crystal, symmetry, system, theory, result, measured
Fe3B2, P4/mbm, "double counting: fixed, kelvin: 600", "PBEsol+DMFT at 600 K with a fixed double counting, paramagnetic", "paramagnet's gap by DMFT 0.0 eV; mass enhancement by DMFT 3.2; electronic heat capacity coefficient γ by DMFT, per formula unit 90.3 mJ/(mol K²); paramagnet's largest lasting local moment along one axis by DMFT 1.4 μB; largest instantaneous local moment along one axis by DMFT 2.15 μB", -
monoclinic Cs3SeS2, No. 10, -, r²SCAN+rVV10, magnetic moment 0.0 μB/atom, -
monoclinic TaCu2RbTe4, No. 3, -, HSE06, volume 36 Å³/atom, -
orthorhombic BaSi2O2N2, No. 60, -, r²SCAN+rVV10, volume 13 Å³/atom, volume 13.27 Å³/atom (diffraction)